TaNi2B4 (space group Immm), at 1.5 GPa
functional: r2SCAN
lattice parameter along the a axis: 3.023 Å
b lattice parameter: 3.175 Å
c-axis lattice parameter: 12.44 Å
D$_{calc}$: 9.501 g cm⁻³
mean NN distance: 1.934 Å
shortest B–neighbor distance in the first coordination shell: 1.760 Å

intermetallic Pt$_{4}$NiGa (space group Cmmm), spin-polarized, FM
functional: BLYP
remark: doubtful: it includes the strain energy of another functional's geometry
formation energy from the elements: -0.16 eV/atom

Ba2N (space group R-3m)
functional: r2SCAN
DOS within ~0.2 eV of E$_{F}$: 0.537 states/eV per atom
mean Fermi speed: 3.095 10⁵ m/s

Li$_{2}$GeO$_{3}$ (space group Cmc2$_{1}$), in the Li$_{2}$SiO$_{3}$ lattice
functional: HSE06
computed lowest direct band-gap energy E$_{dir}$: 5.856 eV
observed: unstrained Li2GeO3 (Cmc21): optical gap 6.0 eV

orthorhombic tridymite (SiO2) (space group C2221)
functional: M11-L
remark: doubtful
reciprocal of the direction-averaged inverse hole effective mass: 2.380 m0

Pd2Se3 (space group R-3m)
functional: LDA
remark: doubtful: it includes the strain energy of another functional's geometry
formation energy from the elements: -0.25 eV/atom

Cd$_{2}$Zn$_{6}$S$_{5}$Te$_{3}$ (space group P3m1)
functional: PET-MAD-S 1.6 (machine-learned potential)
remark: without LO-TO splitting
highest Γ-point phonon frequency: 325 cm-1

zinc rhodium telluride ZnRhTe (space group F$\bar{4}$3m), -2.4% equibiaxial strain in (110)
functional: vdW-DF2
atomic volume: 21.9 Å3/atom